KCN5O2 (Cc) (-1.5% biaxial strain in the (001) plane, other dimensions held) was studied in r2SCAN meta-GGA, where its calculated Eg equals 3.10 eV.
Within GGA-PBEsol, Nb3TiSi2Sn2 (P-3m1, No. 164) (P-3m1 order with 5% unlike pairs) is found to have a calculated Eg of 0.00 eV.
Within BEEF-vdW, Co6PtNi (C2/m, No. 12) (+2.4% uniaxial strain along [100]) is found to have a density of electronic states g(E) within roughly 0.2 eV on either side of the Fermi level of 1.084 states/eV per atom, a degree of spin polarisation around EF of -73.68 % and a largest single-site spin moment (m_max) of 1.719 μ_B.
Within r2SCAN meta-GGA, Hf3ZrO8 (P-4m2, No. 115) (-1% biaxial strain in the (110) plane) is found to have a calculated lowest direct bandgap of 4.932 eV.
ScTiFe2C (P4/mmm, No. 123) (on the lattice of ScMnFe2C) was studied in PBEsol+SOC, where its density of electronic states g(E) within roughly 0.2 eV on either side of the Fermi level equals 0.889 states/eV per atom and its largest single-site spin moment (m_max) equals 0.001 μ_B.
Within mBEEF, TiFeNiGa (F-43m) (remark: not the ground state; doubtful) is found to have a magnetic moment per atom of 0.25 Bohr magnetons per atom.
Within r2SCAN meta-GGA, YAu4Ga (Cmmm) is found to have a calculated Eg of 0.00 eV.
Sr6N2BiSb (Fm-3m, No. 225) was studied in r2SCAN meta-GGA, where its a-axis length equals 10.42 angstrom, its density equals 5.186 g/cc and its ⟨dNN⟩ equals 2.822 angstrom.
Within BEEF-vdW, HfGeO4 (Cmmm, No. 65) is found to have a θD from elastic constants of 559.1 K.
CrSi (P2_1/c, No. 14) (-2% uniaxial strain along [100]) was studied in GGA-PBEsol, where its mean atomic volume equals 11.5 A^3/atom. Experiment gives unstrained CrSi (P213) a volume of 12.33 Å³/atom (diffraction).
Within r2SCAN meta-GGA, a sheet of Pb2SSe (-1.6% biaxial strain in its plane) (remark: doubtful) is found to have a VBM depth below vacuum of 4.30 eV.
Within MACE-MPA-0 (machine-learned potential), Nb8AlCo3Mo4 (Pm-3m) is found to have a lowest optical phonon frequency at Γ (imaginary shown as negative) of 118.9 cm-1.